DFT results

Calculations on gallium niobate (GaNbO₄) in F4̄3m, #216 with mBEEF yield a volume of 24.7 Å³ per atom. Measurements on GaNbO4 (C2) find a volume of 12.59 Å³/atom (diffraction).

Calculations on V₂Ni₃ intermetallic in I4/mmm, #139 with DFT-LDA yield a volume of 10.9 Å³ per atom.

With DFT (PBEsol), we obtain for Cd3PBrI2 in Pm a volume of 34.2 Å³ per atom.

With optB88-vdW, we obtain for TaPt₂ intermetallic in Immm, #71 (at p = 12 GPa) a volume of 15.5 Å³ per atom. Experiment gives TaPt2 (Cmcm) at ambient pressure a volume of 15.90 Å³/atom (diffraction).

With r2SCAN meta-GGA, we obtain for Zn₂LiNaAg₂Se₄ in C222, #21 a volume of 29.2 Å³ per atom.

With DFT (PBEsol), we obtain for NaRhS2 in P-3m1 a volume of 17.5 Å³ per atom.

With DFT (PBEsol), we obtain for YLu3Zn2In2 in P-4m2 a volume of 22.6 Å³ per atom.

Calculations on magnesium mercury tin arsenide (MgHgSn₂As₄) in I4̄, #82 with DFT (PBEsol) yield a volume of 27.8 Å³ per atom.

Calculations on calcium rhodium gallium germanide (CaRh₃GaGe) in P6̄m2, #187 with optB88-vdW yield a volume of 17.4 Å³ per atom.

Calculations on VAu₃Cu₂ intermetallic in P4/mmm, #123 with r2SCAN meta-GGA (remark: not the ground state; doubtful) yield a volume of 14.8 Å³ per atom.

Calculations on gallium aluminum arsenide (Ga₂Al₃As₅) in Cm, #8 (-0.8% axial strain in the [100] direction) with DFT (PBEsol) yield a volume of 22.7 Å³ per atom.

Calculations on YSbO₄ in I4₁/a, #88 with HSE06 hybrid DFT yield a volume of 12.5 Å³ per atom.

With BEEF-vdW, we obtain for Hg₃K₃Rb₃Te₂Se in Imm2, #44 a volume of 39.6 Å³ per atom.

With PET-OMAD-S (machine-learned potential), we obtain for HfZr₃Ag₈ intermetallic in Immm, #71 a volume of 18.2 Å³ per atom.

Calculations on CdMgSe2 in P4/mmm with DFT (PBEsol) yield a volume of 21.5 Å³ per atom.

With DFT-LDA, we obtain for barium lead nitride (BaPb₂N₂) in P3̄m1, #164 a volume of 20.8 Å³ per atom.

Calculations on Mo₄Ir₃Pt intermetallic in Cmm2, #35 with optPBE-vdW yield a volume of 15.2 Å³ per atom.

With SevenNet-0 (machine-learned potential), we obtain for copper gold tin antimonide (CuAu₃Sn₄Sb₄) in P4̄3m, #215 a volume of 26.0 Å³ per atom.

Calculations on rutile GeO2 in P42/mnm with MACE-MPA-0 (machine-learned potential) yield a volume of 9.7 Å³ per atom. In experiments on it, the volume is 9.23 Å³/atom (diffraction).

Calculations on Pb4S2SeTe in P4mm (+1.5% uniaxial strain along [100]) with MS-PBEl yield a volume of 30.2 Å³ per atom.

With HISS, we obtain for ScAl3N4 in Amm2 a volume of 11.6 Å³ per atom.

With DFT (PBEsol), we obtain for lithium iodate (LiIO₃) in P6₃, #173 (under biaxial strain of +0.8% in the (0001) plane) a volume of 13.0 Å³ per atom. In the lab, unstrained LiIO3 (P63) shows a volume of 13.44 Å³/atom (diffraction).

With r2SCAN meta-GGA, we obtain for niobium trialuminide (NbAl₃) in P4/mmm, #123 a volume of 16.4 Å³ per atom.

Calculations on titanium nitride (Ti₃N) in R3̄c, #167 with mBEEF yield a volume of 13.6 Å³ per atom.